| Compound | Space group | System | Method | Result | lab value |
|---|---|---|---|---|---|
| orthorhombic HgInPdPt | Pmmm, No. 47 | - | r²SCAN | mass density 14.52 g/cc; mean NN distance 2.850 Å; mean Hg-site bond distance (CN = 12) 2.937 Å | - |
| rhombohedral AsCuK2PRb3 | R-3m, No. 166 | R-3m configuration, 100% heteroatomic pairs | HSE | mass density 3.230 g/cc; mean NN distance 3.020 Å; lattice parameter a 5.815 Å; unit-cell parameter c 53.09 Å | - |
| tetragonal Cu2S2Sr | I4/mmm, No. 139 | - | GGA-PBEsol | mass density 5.383 g/cc; mean NN distance 2.514 Å; lattice parameter a 3.741 Å; unit-cell parameter c 12.29 Å; mean Cu-site bond distance (CN = 8) 2.506 Å | - |
| trigonal BGaN2 | P3m1, No. 156 | - | r2SCAN+rVV10 | mass density 3.736 g/cc; mean NN distance 1.690 Å; lattice parameter a 2.885 Å; unit-cell parameter c 20.08 Å; mean Ga-site bond distance (CN = 3) 1.714 Å | - |
| trigonal Hf2S3Te | P3m1, No. 156 | - | r2SCAN+rVV10 | mass density 6.536 g/cc; mean NN distance 2.595 Å; lattice parameter a 3.704 Å; unit-cell parameter c 12.42 Å; mean Hf-site bond distance (CN = 6) 2.625 Å | - |
| monoclinic PS2Y3 | C2/c, No. 15 | - | r²SCAN | mass density 4.610 g/cc; mean NN distance 2.764 Å; lattice parameter a 6.833 Å; unit-cell parameter b 11.84 Å; unit-cell parameter c 6.837 Å; ∠(a, c) of the conventional cell 109.5 deg | - |
| tetragonal CdHgTe2 | P4/mmm, No. 123 | - | r²SCAN | mass density 8.350 g/cc; mean NN distance 3.037 Å; lattice parameter a 4.313 Å; unit-cell parameter c 6.074 Å; mean Te-site bond distance (CN = 6) 3.046 Å | - |
| monoclinic Cu4Pd | C2/m, No. 12 | - | r²SCAN | mass density 9.773 g/cc; mean NN distance 2.514 Å; lattice parameter a 8.584 Å; unit-cell parameter b 2.679 Å; unit-cell parameter c 6.303 Å; ∠(a, c) of the conventional cell 122.3 deg | - |
| monoclinic O2P2S2Se | C2/c, No. 15 | - | r2SCAN+D3(BJ) | mass density 2.793 g/cc; mean NN distance 1.771 Å; lattice parameter a 15.56 Å; unit-cell parameter b 4.862 Å; unit-cell parameter c 7.856 Å; ∠(a, c) of the conventional cell 108.4 deg | - |
| tetragonal Bi2Ga9Sn | P4/mmm, No. 123 | - | GGA-PBEsol | mass density 7.544 g/cc; mean NN distance 2.985 Å; lattice parameter a 4.264 Å; unit-cell parameter c 14.10 Å; mean Ga-site bond distance (CN = 12) 3.127 Å | - |
| orthorhombic BCl4Na | Cmcm, No. 63 | - | r²SCAN | mass density 2.051 g/cc; mean NN distance 2.032 Å; lattice parameter a 8.751 Å; unit-cell parameter b 7.278 Å; unit-cell parameter c 8.931 Å; mean radius of the first coordination shell around the chlorine site 1.857 Å | - |
| triclinic C4H6O2Te2 | P-1, No. 2 | - | HSE06+D3 | mass density 2.994 g/cc; mean NN distance 1.254 Å; lattice parameter a 6.037 Å; unit-cell parameter b 6.102 Å; unit-cell parameter c 10.82 Å; mean radius of the first coordination shell around the tellurium site 2.166 Å | - |
| CrB-type yttrium monosilicide | - | - | GGA-PBEsol | mass density 4.613 g/cc; mean NN distance 2.701 Å; lattice parameter a 4.234 Å; unit-cell parameter b 10.47 Å; unit-cell parameter c 3.800 Å; mean Si-site bond distance (CN = 9) 2.869 Å | density 4.515 g/cm³ (X-ray), a = 4.251, b = 10.526, c = 3.826 Å (on the paper's own axes) |
| tetragonal GaNiZr4 | P4/mcc, No. 124 | - | r²SCAN | mass density 7.032 g/cc; mean NN distance 2.728 Å; lattice parameter a 6.623 Å; unit-cell parameter c 5.312 Å; mean Ni-site bond distance (CN = 10) 2.743 Å | - |
| trigonal Se5Sn4Te3 | P3m1, No. 156 | - | r2SCAN+D3(BJ) | mass density 6.410 g/cc; mean NN distance 2.882 Å; lattice parameter a 3.945 Å; unit-cell parameter c 24.07 Å; mean Sn-site bond distance (CN = 6) 2.910 Å | - |
| CuZrF6 | P-31c | - | r²SCAN | mass density 4.191 g/cc; mean NN distance 2.010 Å; lattice parameter a 5.064 Å; unit-cell parameter c 9.591 Å; mean Cu-site bond distance (CN = 6) 2.008 Å | - |